Formula  Space group  experiment  Theory  Result
AuTa2F12 (gold tantalum fluoride)  P-1, No. 2  -  HSE06  computed minimum direct band gap 3.76 eV; computed Eg (with SOC) 3.04 eV
CsNa2Hg2F7 (cesium sodium mercury fluoride)  I4/mmm, No. 139  -  r²SCAN  computed minimum direct band gap 3.37 eV; computed Eg (with SOC) 1.47 eV
Na2MnZr2Te6  C2/m  -  HSE06  computed minimum direct band gap 0.83 eV
C4H7N5O2  P21/c, No. 14  -  r2SCAN+rVV10  computed minimum direct band gap 4.12 eV
Cs2RbTlF4  P2/m  -  HSE06  computed minimum direct band gap 5.57 eV; computed Eg (with SOC) 5.07 eV; computed minimum direct band gap with spin-orbit coupling 5.21 eV
Mn3SnO8 (manganese tin oxide)  R-3m, No. 166  -  r2SCAN+U  computed minimum direct band gap 2.41 eV; computed Eg (with SOC) 2.39 eV
elemental nitrogen  R-3c, No. 167  N2 (Pa-3): optical gap = 8.5 eV (film, 6 K, VUV absorption)  HSE06  computed minimum direct band gap 9.68 eV; computed Eg (with SOC) 9.63 eV
orthorhombic magnesium germanium nitride  -  MgGeN2 (Pna21): band gap = 4.28 eV (film, optical transmittance)  GW (G₀W₀@r2SCAN)  computed minimum direct band gap 4.63 eV; quasi-particle pole strength at the valence band top 0.79; quasiparticle residue at the bottom of the conduction band 0.82; computed Eg (with SOC) 4.63 eV; computed minimum direct band gap with spin-orbit coupling 4.63 eV
Zn2SiTe4  I-42m, No. 121  -  HSE06  computed minimum direct band gap 2.30 eV; computed Eg (with SOC) 1.67 eV; computed minimum direct band gap with spin-orbit coupling 2.24 eV
phosphorus(III) chloride  Pnma, No. 62  -  HSE06  computed minimum direct band gap 4.90 eV; computed Eg (with SOC) 4.88 eV
AgB3O5  Pna21, No. 33  -  GW (G₀W₀@r2SCAN)  computed minimum direct band gap 4.87 eV; quasi-particle pole strength at the valence band top 0.78; quasiparticle residue at the bottom of the conduction band 0.83; computed Eg (with SOC) 4.66 eV; computed minimum direct band gap with spin-orbit coupling 4.83 eV
KMgAlF6 (potassium magnesium aluminum fluoride)  Imma, No. 74  -  HSE06  computed minimum direct band gap 8.94 eV; computed Eg (with SOC) 8.72 eV